Ni3SrP3 (space group Pm-3n, #223)
functional: r2SCAN
Ni 3d electron count per atom (filled states): 8.8
DOS-weighted average of E − E_F over occupied Ni 3d states: -2.51 eV
P 3p electron count per atom (filled states): 3.9
DOS-weighted average of E − E_F over occupied P 3p states: -3.91 eV

Re2Gd2C3 (space group C2/m, #12)
functional: r2SCAN
main component V_zz of the EFG tensor at Gd: -10.8 ×10²¹ V/m²
η_Q(Gd): 0.22
size of the Gd NMR quadrupolar coupling C_Q: 331 MHz
highest zero-field quadrupole resonance frequency of the Gd nuclei: 167 MHz
main component V_zz of the EFG tensor at Re: -38.3 ×10²¹ V/m²
η_Q(Re): 0.24

Ca3HfSi2O9 (space group P21/c)
functional: r2SCAN
volume: 13 Å^3/atom
measured: volume 12.97 Å³/atom (diffraction)

LiSc2Mg5 (space group I4/mmm)
functional: r2SCAN
minimum Li–Mg interatomic distance: 3.08 Å
minimum Mg–Mg interatomic distance: 3.08 Å
minimum Sc–Mg interatomic distance: 3.18 Å

NiRh4Ga3 (space group Pmmm)
functional: r2SCAN
Ga 4p electron count per atom (filled states): 2.1
DOS-weighted average of E − E_F over occupied Ga 4p states: -4.55 eV

Ca8RhAu2 (space group C2/m)
functional: r2SCAN
ω_p: 2.89 eV
v_F,rms: 3.25 ×10⁵ m/s
resistivity–mean free path product (ρλ): 21.2 ×10⁻¹⁶ Ω m²
minimum plasma frequency: 2.58 eV
maximum Drude plasma frequency: 3.04 eV
product of resistivity and electron mean free path along the most favourable axis: 19.5 ×10⁻¹⁶ Ω m²

Ba2PoF8 (space group Imm2, #44)
functional: r2SCAN shifted to the HSE06 gap
RI (long-wavelength limit): 1.68
high-frequency dielectric constant: 2.82
optical constant n at 589 nm: 1.70
birefringence Δn at long wavelengths: 0.061
birefringence at 589 nm: 0.064
V_d: 54

In2Pd3Sc (space group P4/mmm, #123)
functional: r2SCAN
minimum Sc–Pd interatomic distance: 2.82 Å
minimum Pd–In interatomic distance: 2.84 Å

CrYLaN4 (space group P21/m, #11)
functional: r2SCAN
elastic constant C11: 203 GPa
elastic constant C12: 58.5 GPa
elastic constant C13: 97.1 GPa
elastic constant C22: 139 GPa
elastic constant C23: 70.4 GPa
elastic constant C33: 251 GPa

Ga5Ni13 (space group C2/m, #12)
functional: r2SCAN
enthalpy of formation: -0.3 eV per atom

BiSn2In (space group Pmmn, #59)
functional: r2SCAN+rVV10
elastic constant C11: 93.4 GPa
elastic constant C12: 8.6 GPa
elastic constant C13: 60.9 GPa
elastic constant C22: 137 GPa
elastic constant C23: 11.9 GPa
elastic constant C33: 92.2 GPa

Ag3KS2 (space group Fd-3m, #227)
functional: r2SCAN
minimum Ag–S interatomic distance: 2.45 Å
minimum K–S interatomic distance: 3.21 Å